Task: estimate the mBJ result for α-CoNaO2 (+1% biaxial strain in the (0001) plane).
Answer: theoretical minimum direct energy gap 4.078 eV

Q: What does DFT (PBEsol) give for ordered Mg0.5Zn0.5O (P3m1) (-1.5% biaxial strain in the (0001) plane)?
A: The isotropic aggregate VS is 3.108 km/s and the θD from elastic constants is 459.6 K.

Q: What does DFT (PBEsol) give for Pb2S2SeSn (I4/mmm) (-0.75% biaxial strain in the (001) plane)?
A: The ΔE vs. the undeformed cell is 1.442 meV per atom and the mean in-plane stress (negative in compression) is -1.149 GPa.

Task: estimate the AM05 result for B2 CuSc.
Answer: density of states N(E) averaged over approximately EF ± 0.2 eV 0.652 states/eV per atom and average band velocity magnitude at EF 5.009 10⁵ m/s

Task: estimate the PET-OMAD-S (machine-learned potential) result for body-centered cubic Mo.
Answer: longitudinal wave velocity of the polycrystalline aggregate 6.060 km/s, isotropic aggregate VS 2.981 km/s and θD from elastic constants 401.1 K
When Mo (Im-3m) is measured, the longitudinal speed of sound is 6.29 km/s (293 K), the transverse speed of sound is 3510 m/s and the Debye temperature is 460 K (bcc).

Task: estimate the PET-MAD-S 1.6 (machine-learned potential) result for AlAs2NSb2 (I-4m2) (remark: doubtful: it relaxed to a cell whose proportions differ from the given one's by over 8%).
Answer: minimum optical phonon frequency ω_min at the Γ point (imaginary modes negative) -189.8 1/cm

Q: What does PET-OMat-S (machine-learned potential) give for Li2CuSb (F-43m) (+2% uniaxial strain along [111])?
A: The ΔE vs. the undeformed cell is 2.190 meV per atom and the σ_uniaxial (tensile > 0) is 2.118 GPa.

Q: What does DFT (PBEsol) give for ScInN2 (P4/nmm) (remark: without LO-TO splitting)?
A: The ω_max(Γ) is 586 1/cm.

Task: estimate the hybrid DFT (HSE06) result for Al2AsGaP2 (I-4m2).
Answer: theoretical bandgap energy 2.23 eV

Q: What does PET-OMAD-S (machine-learned potential) give for OSe3Zn4 (P-43m)?
A: The mixing enthalpy with respect to F-43m ZnSe and F-43m ZnO is 97.87 meV per atom.

Q: What does DFT (r2SCAN) give for Ag (Fm-3m) (at 3 GPa)?
A: The average band velocity magnitude at EF is 14.82 10⁵ m/s, the unscreened plasma energy averaged over polarisation directions is 9.457 eV and the ρ × λ (directional average) is 8.352 10⁻¹⁶ Ω m².
Experimentally, Ag (Fm-3m) at ambient pressure has a plasma energy of 9.2 eV (Drude plasma energy).

Q: What does PET-OMAD-S (machine-learned potential) give for beta-AlCo?
A: The volume is 11.2 Å3/atom.

Task: estimate the DFT (PBEsol) result for zinc-blende InP (F-43m) (+2% biaxial strain in the (111) plane, other dimensions held) (remark: doubtful: the gap is so narrow that the bands may be inverted).
Answer: reciprocal of the direction-averaged inverse hole effective mass 0.077 m₀
Experimentally, unstrained InP (F-43m) has a hole mass of 0.6 m_e (298 K, density-of-states).

Q: What does DFT (PBEsol) give for w-BN (at 6 GPa)?
A: The minimum optical phonon frequency ω_min at the Γ point (imaginary modes negative) is 469.1 1/cm, the mean κ_lat (T = 300 K) is 785.3 W m⁻¹ K⁻¹, the lattice thermal conductivity κ⊥ (normal to c) at 300 K is 802.2 W m⁻¹ K⁻¹, the lattice thermal conductivity parallel to c (300 K) is 751.6 W m⁻¹ K⁻¹ and the κl,avg (300 K, no isotope scattering) is 1445 W m⁻¹ K⁻¹.
When BN (h-BN, P63/mmc) at ambient pressure is measured, the thermal conductivity is 602 W/(m K) (in the basal plane, 298 K, trilayer, uncertainty 247). When BN (hexagonal (α-BN), P63/mmc) at ambient pressure is measured, the thermal conductivity is 2.9 W/(m K) (along c). When BN (phase not stated) at ambient pressure is measured, the thermal conductivity is 60 W/(m K) (ceramic, 298 to 373 K).

Task: estimate the DFT (PBE) result for AlB2-type B2Mo.
Answer: volume 8.8 Å3/atom
Experiment gives B2Mo (P6/mmm) a volume of 8.36 Å³/atom (diffraction).

Task: estimate the DFT (PBE) result for rock-salt SSr.
Answer: bulk elastic modulus 49 GPa
Experimentally, it has a bulk modulus of 58 GPa (powder).